Relaxed structures from a DFT study of Cu on W's site in WS2 (P63/mmc)

They can include metastable forms and reference structures, such as a clean host or a free molecule. Learned potentials proposed many of the starting structures, and made any amorphous part.

A periodic cell (CuS36W17, charge -3, net moment 2 μB), relaxed in HSE06 with forces of up to 0.23 eV/Å left:
54
Lattice="9.5115 0 0 4.7557 8.2372 0 0 0 12.4942" pbc="T T T"
S 7.954 6.424 1.541
S 1.628 0.874 1.588
S 4.757 0.909 1.552
S 7.885 0.892 1.603
S 3.182 3.669 1.581
S 6.359 3.657 1.591
S 9.498 3.725 1.579
S 4.76 6.43 1.598
S 11.09 6.413 1.555
W 3.229 1.828 3.123
W 6.289 1.808 3.123
Cu 9.886 2.043 3.119
W 4.764 4.581 3.123
W 11.121 4.625 3.122
W 7.912 4.656 3.12
W 6.407 7.267 3.126
W 9.507 7.318 3.123
W 12.632 7.29 3.126
S 7.882 0.887 4.649
S 1.632 0.872 4.664
S 4.757 0.907 4.695
S 3.181 3.669 4.664
S 6.362 3.657 4.651
S 9.497 3.714 4.655
S 4.759 6.427 4.654
S 7.955 6.421 4.704
S 11.089 6.409 4.692
S 3.176 1.834 7.818
S 6.35 1.832 7.815
S 9.517 1.835 7.817
S 4.763 4.581 7.819
S 7.933 4.579 7.82
S 11.102 4.58 7.818
S 6.346 7.326 7.819
S 9.519 7.328 7.819
S 12.687 7.33 7.814
W 1.595 0.923 9.369
W 4.767 0.926 9.37
W 7.935 0.922 9.37
W 3.18 3.667 9.37
W 6.351 3.665 9.37
W 9.522 3.669 9.371
W 4.763 6.416 9.37
W 7.935 6.414 9.37
W 11.11 6.414 9.37
S 3.176 1.833 10.922
S 6.35 1.831 10.925
S 9.517 1.833 10.922
S 4.763 4.58 10.921
S 7.931 4.579 10.92
S 11.103 4.58 10.922
S 6.346 7.327 10.92
S 9.52 7.326 10.92
S 12.687 7.329 10.925

A periodic cell (CuS36W17, charge -1), relaxed in HSE06:
54
Lattice="9.5115 0 0 4.7557 8.2372 0 0 0 12.4942" pbc="T T T"
S 7.802 0.846 1.456
S 7.946 6.406 1.527
S 1.628 0.828 1.621
S 4.707 0.898 1.567
S 3.085 3.616 1.635
S 6.33 3.67 1.567
S 4.754 6.391 1.558
S 11.055 6.373 1.568
S 9.463 3.709 1.658
W 6.319 1.813 3.048
W 12.658 7.312 3.042
W 4.723 4.557 3.118
W 7.866 4.667 3.142
W 6.394 7.222 3.12
W 9.5 7.316 3.124
W 3.172 1.75 3.168
W 11.026 4.618 3.176
Cu 9.813 2.013 3.439
S 8.047 0.986 4.479
S 6.331 3.63 4.643
S 4.727 6.423 4.632
S 4.827 0.909 4.663
S 3.135 3.642 4.68
S 7.94 6.425 4.737
S 11.129 6.477 4.663
S 1.74 0.783 4.761
S 9.471 3.887 4.791
S 3.166 1.826 7.84
S 6.337 1.826 7.842
S 9.506 1.826 7.839
S 4.749 4.572 7.841
S 7.918 4.574 7.843
S 11.092 4.574 7.84
S 6.334 7.317 7.844
S 9.507 7.32 7.843
S 12.677 7.322 7.841
W 1.584 0.916 9.39
W 4.755 0.918 9.391
W 7.926 0.917 9.393
W 3.167 3.661 9.389
W 6.339 3.661 9.391
W 9.51 3.662 9.388
W 4.753 6.408 9.39
W 7.924 6.408 9.392
W 11.097 6.408 9.39
S 3.163 1.826 10.941
S 6.336 1.827 10.942
S 9.507 1.828 10.941
S 4.747 4.571 10.938
S 7.922 4.571 10.939
S 11.09 4.571 10.939
S 6.334 7.319 10.94
S 9.508 7.319 10.939
S 12.676 7.318 10.941

A periodic cell (CuS36W17, charge -2, net moment 1 μB), relaxed in DD-RSH-CAM with forces of up to 0.27 eV/Å left:
54
Lattice="9.5115 0 0 4.7557 8.2372 0 0 0 12.4942" pbc="T T T"
S 4.716 0.906 1.548
S 7.809 0.854 1.513
S 7.946 6.422 1.534
S 1.599 0.875 1.618
S 3.167 3.664 1.586
S 6.368 3.656 1.583
S 9.479 3.695 1.623
S 4.763 6.426 1.576
S 11.067 6.383 1.553
W 3.206 1.827 3.134
W 6.283 1.791 3.087
W 4.763 4.581 3.116
W 11.111 4.609 3.137
W 7.915 4.671 3.132
W 6.402 7.262 3.129
W 9.493 7.317 3.117
W 12.63 7.289 3.085
Cu 9.794 1.967 3.187
S 7.902 0.908 4.58
S 6.364 3.636 4.64
S 4.745 6.435 4.644
S 1.654 0.849 4.691
S 4.76 0.909 4.678
S 3.185 3.673 4.671
S 9.49 3.767 4.702
S 7.953 6.431 4.715
S 11.095 6.422 4.673
S 3.165 1.828 7.815
S 6.337 1.826 7.814
S 9.504 1.827 7.813
S 4.75 4.575 7.816
S 7.921 4.573 7.815
S 11.091 4.574 7.814
S 6.334 7.32 7.816
S 9.508 7.322 7.817
S 12.675 7.322 7.814
W 1.583 0.917 9.366
W 4.755 0.919 9.368
W 7.924 0.916 9.368
W 3.168 3.662 9.367
W 6.34 3.66 9.367
W 9.51 3.662 9.365
W 4.753 6.41 9.367
W 7.924 6.408 9.367
W 11.098 6.407 9.367
S 3.163 1.827 10.919
S 6.337 1.826 10.921
S 9.506 1.828 10.919
S 4.751 4.573 10.917
S 7.922 4.572 10.917
S 11.09 4.572 10.918
S 6.335 7.321 10.918
S 9.508 7.319 10.918
S 12.676 7.321 10.921

A periodic cell (CuS36W17, charge -3), relaxed in DD-RSH-CAM with forces of up to 0.34 eV/Å left:
54
Lattice="9.5115 0 0 4.7557 8.2372 0 0 0 12.4942" pbc="T T T"
S 9.478 3.799 1.536
S 7.951 6.427 1.547
S 1.662 0.827 1.565
S 4.757 0.917 1.572
S 7.881 0.889 1.59
S 3.163 3.657 1.587
S 6.36 3.65 1.589
S 4.756 6.43 1.596
S 11.094 6.417 1.561
W 3.187 1.804 3.126
W 6.318 1.804 3.124
Cu 9.954 2.09 3.113
W 4.758 4.577 3.124
W 11.082 4.615 3.12
W 7.93 4.655 3.118
W 6.411 7.278 3.13
W 9.508 7.316 3.124
W 12.639 7.306 3.126
S 1.679 0.816 4.709
S 4.759 0.914 4.678
S 7.881 0.88 4.662
S 3.16 3.66 4.66
S 6.363 3.652 4.655
S 9.48 3.771 4.678
S 4.755 6.427 4.658
S 7.956 6.417 4.701
S 11.093 6.409 4.684
S 3.174 1.832 7.812
S 6.348 1.831 7.811
S 9.516 1.833 7.814
S 4.759 4.579 7.816
S 7.933 4.579 7.812
S 11.099 4.579 7.812
S 6.345 7.325 7.814
S 9.516 7.326 7.815
S 12.685 7.328 7.811
W 1.596 0.921 9.369
W 4.764 0.926 9.369
W 7.933 0.921 9.37
W 3.175 3.665 9.37
W 6.351 3.665 9.369
W 9.52 3.671 9.37
W 4.763 6.415 9.37
W 7.932 6.412 9.369
W 11.109 6.411 9.37
S 3.174 1.83 10.928
S 6.348 1.83 10.928
S 9.516 1.833 10.925
S 4.76 4.578 10.923
S 7.931 4.578 10.925
S 11.101 4.579 10.927
S 6.347 7.326 10.926
S 9.517 7.324 10.924
S 12.686 7.328 10.928

A periodic cell (CuS36W17, charge -3, net moment 2 μB), relaxed in DD-RSH-CAM with forces of up to 0.20 eV/Å left:
54
Lattice="9.5115 0 0 4.7557 8.2372 0 0 0 12.4942" pbc="T T T"
S 4.761 0.909 1.548
S 7.953 6.426 1.54
S 1.628 0.868 1.579
S 7.887 0.894 1.597
S 3.177 3.665 1.584
S 6.357 3.656 1.589
S 9.494 3.734 1.566
S 4.759 6.429 1.596
S 11.093 6.418 1.552
W 3.236 1.818 3.125
W 6.292 1.805 3.123
Cu 9.896 2.051 3.118
W 4.761 4.58 3.123
W 11.117 4.635 3.121
W 7.91 4.659 3.118
W 6.407 7.263 3.128
W 9.509 7.32 3.123
W 12.634 7.294 3.127
S 1.636 0.864 4.677
S 4.762 0.907 4.7
S 7.885 0.889 4.656
S 3.175 3.666 4.662
S 6.362 3.657 4.652
S 9.493 3.719 4.664
S 4.758 6.424 4.658
S 7.956 6.42 4.706
S 11.091 6.413 4.695
S 3.176 1.834 7.815
S 6.349 1.831 7.812
S 9.516 1.835 7.814
S 4.762 4.58 7.815
S 7.932 4.578 7.817
S 11.102 4.579 7.816
S 6.345 7.325 7.816
S 9.518 7.327 7.817
S 12.686 7.33 7.811
W 1.595 0.922 9.368
W 4.767 0.925 9.37
W 7.936 0.922 9.37
W 3.18 3.667 9.37
W 6.351 3.664 9.37
W 9.521 3.668 9.371
W 4.762 6.416 9.37
W 7.935 6.413 9.37
W 11.11 6.414 9.37
S 3.175 1.833 10.924
S 6.35 1.83 10.928
S 9.517 1.833 10.925
S 4.763 4.58 10.924
S 7.93 4.578 10.923
S 11.103 4.579 10.924
S 6.345 7.327 10.923
S 9.519 7.326 10.922
S 12.687 7.329 10.927

A periodic cell (CuS36W17, charge -1, net moment 2 μB), relaxed in DD-RSH-CAM:
54
Lattice="9.5115 0 0 4.7557 8.2372 0 0 0 12.4942" pbc="T T T"
S 1.691 0.84 1.538
S 4.764 0.901 1.559
S 7.86 0.883 1.552
S 3.136 3.658 1.608
S 6.361 3.675 1.602
S 9.497 3.701 1.646
S 4.755 6.407 1.581
S 7.962 6.391 1.554
S 11.078 6.399 1.573
Cu 9.533 1.513 3.034
W 3.212 1.797 3.12
W 6.291 1.828 3.121
W 4.748 4.575 3.133
W 6.405 7.259 3.111
W 9.509 7.319 3.133
W 12.64 7.29 3.114
W 7.917 4.636 3.169
W 11.059 4.62 3.161
S 1.63 0.884 4.638
S 7.92 0.925 4.621
S 4.763 0.907 4.691
S 3.151 3.646 4.669
S 6.342 3.662 4.683
S 9.495 3.801 4.742
S 4.757 6.427 4.656
S 7.939 6.443 4.719
S 11.097 6.438 4.697
S 3.169 1.834 7.824
S 6.341 1.834 7.824
S 9.511 1.834 7.823
S 4.754 4.58 7.824
S 7.925 4.58 7.822
S 11.095 4.58 7.821
S 6.339 7.327 7.825
S 9.511 7.327 7.825
S 12.681 7.327 7.823
W 1.588 0.924 9.376
W 4.759 0.925 9.375
W 7.931 0.925 9.375
W 3.172 3.67 9.374
W 6.345 3.67 9.374
W 9.515 3.67 9.373
W 4.759 6.415 9.374
W 7.929 6.414 9.374
W 11.101 6.414 9.374
S 3.169 1.835 10.926
S 6.341 1.834 10.926
S 9.511 1.835 10.927
S 4.754 4.579 10.924
S 7.927 4.578 10.924
S 11.094 4.579 10.926
S 6.34 7.324 10.924
S 9.512 7.325 10.924
S 12.68 7.325 10.925
